DFT results

## HfSnO₄ (Cmmm), +1.6% biaxial strain parallel to (100), zero out-of-plane strain
PBE results
remark: without LO-TO splitting
highest zone-center phonon frequency: 705 cm⁻¹

## Hg2SSe (P-4m2), -0.5% biaxial strain in the (001) plane
MACE-MPA-0 (machine-learned potential) results
remark: without LO-TO splitting
highest zone-center phonon frequency: 205 cm⁻¹

## Nb₂CN (P4/mmm)
r²SCAN results
remark: without LO-TO splitting
highest zone-center phonon frequency: 533 cm⁻¹

## wurtzite GaN
GFN1-xTB (tight binding) results
remark: without LO-TO splitting
highest zone-center phonon frequency: 461 cm⁻¹
experimental value: highest zone-centre phonon = 692 cm⁻¹ (300 K, inelastic x-ray scattering)

## PtTe2 (P-3m1)
PBE+D3(BJ) results
remark: without LO-TO splitting
highest zone-center phonon frequency: 170 cm⁻¹

## CuAlO₂ (R3̄m), lattice fixed to that of CuRhO₂
PBEsol results
remark: without LO-TO splitting
highest zone-center phonon frequency: 662 cm⁻¹
experimental value: unstrained CuAlO2 (rhombohedral delafossite, R-3m): highest zone-centre phonon = 767.2 cm⁻¹ (Raman spectroscopy)

## Ba₂TiTaO₆ (P4/mmm)
PBE results
remark: without LO-TO splitting
highest zone-center phonon frequency: 633 cm⁻¹

## rock-salt GeC (Fm-3m), +3% biaxial strain in the (001) plane, other dimensions held
PET-OMat-S (machine-learned potential) results
remark: without LO-TO splitting
highest zone-center phonon frequency: 224 cm⁻¹

## PdPt₃Ge₄ (Pm)
PET-OMat-S (machine-learned potential) results
remark: without LO-TO splitting
highest zone-center phonon frequency: 237 cm⁻¹

## alpha-cristobalite SiO₂
PBEsol results
remark: without LO-TO splitting
highest zone-center phonon frequency: 1184 cm⁻¹
experimental value: highest zone-centre phonon = 1196 cm⁻¹ (powder, infrared spectroscopy)

## BaSi₂ (P6/mmm)
SevenNet-0 (machine-learned potential) results
remark: without LO-TO splitting
highest zone-center phonon frequency: 252 cm⁻¹
experimental value: BaSi2 (orthorhombic, Pnma): highest zone-centre phonon = 486 cm⁻¹ (film, Raman microscopy)

## Mg2CdZnO4 (P4/mmm), at 6 GPa
PBEsol results
remark: without LO-TO splitting
highest zone-center phonon frequency: 597 cm⁻¹

## Si3Ge2Sn (P3m1), +3.6% biaxial strain in the (0001) plane
LDA results
remark: without LO-TO splitting
highest zone-center phonon frequency: 412 cm⁻¹

## Cd₄HgS₅ (Imm2)
PBEsol results
remark: without LO-TO splitting
highest zone-center phonon frequency: 291 cm⁻¹

## ScInAl₂O₆ (R3)
PBEsol results
remark: without LO-TO splitting
highest zone-center phonon frequency: 686 cm⁻¹

## RuCoIr (I4mm)
PET-OMat-S (machine-learned potential) results
remark: without LO-TO splitting
highest zone-center phonon frequency: 251 cm⁻¹

## SnSiO₄ (F4̄3m)
PBE results
remark: without LO-TO splitting
highest zone-center phonon frequency: 1045 cm⁻¹

## GaAl₂BN₄ (Cm)
PET-MAD-S 1.6+D3(BJ) (machine-learned potential) results
remark: without LO-TO splitting
highest zone-center phonon frequency: 940 cm⁻¹

## Sc₂PbSnO₆ (R3)
MACE-MPA-0 (machine-learned potential) results
remark: without LO-TO splitting
highest zone-center phonon frequency: 615 cm⁻¹

## Al₃P₂As (P3̄m1)
PBEsol results
remark: without LO-TO splitting
highest zone-center phonon frequency: 343 cm⁻¹

## cubic CdSe (F4̄3m)
RPBE results
remark: without LO-TO splitting
highest zone-center phonon frequency: 153 cm⁻¹
experimental value: zone-centre TO phonon = 169 cm⁻¹ (zincblende, 300 K)

## PtPdSi₂ (P2₁/m)
r²SCAN results
remark: without LO-TO splitting
highest zone-center phonon frequency: 396 cm⁻¹

## TiNF (F4̄3m)
rSCAN results
remark: without LO-TO splitting
highest zone-center phonon frequency: 545 cm⁻¹

## ZnHgSeTe (P3m1)
PBE results
remark: without LO-TO splitting
highest zone-center phonon frequency: 164 cm⁻¹

## SiGe (P2₁/m), +2% biaxial strain parallel to (001), zero out-of-plane strain
Tersoff (force field) results
remark: without LO-TO splitting
highest zone-center phonon frequency: 492 cm⁻¹
experimental value: Si0.5Ge0.5 (diamond-type random alloy, Fd-3m): highest zone-centre phonon = 490 cm⁻¹ (film, 300 K, Raman scattering)

## SmNi₂Si₃ (P6/mmm)
PET-OMat-S (machine-learned potential) results
remark: without LO-TO splitting
highest zone-center phonon frequency: 421 cm⁻¹

## HgZnTe₂ (P3m1), uniaxially strained by +0.5% along [0001]
PBEsol results
remark: without LO-TO splitting
highest zone-center phonon frequency: 171 cm⁻¹

## CaTlScN2 (R3m)
PET-OMat-S (machine-learned potential) results
remark: without LO-TO splitting
highest zone-center phonon frequency: 533 cm⁻¹

## W₂ZnAl (P4/mmm)
SevenNet-l3i5 (machine-learned potential) results
remark: without LO-TO splitting
highest zone-center phonon frequency: 284 cm⁻¹

## PdCd3 (Pm-3m), -3% uniaxial strain along [001]
PBEsol results
remark: without LO-TO splitting
highest zone-center phonon frequency: 163 cm⁻¹

## Sb₂Se₂Te, freestanding sheet, in-plane strain: -1.5%, biaxial
r²SCAN results
remark: without LO-TO splitting
highest zone-center phonon frequency: 207 cm⁻¹

## Cu₂AlGaO₄ (P3̄m1)
PBEsol results
remark: without LO-TO splitting
highest zone-center phonon frequency: 775 cm⁻¹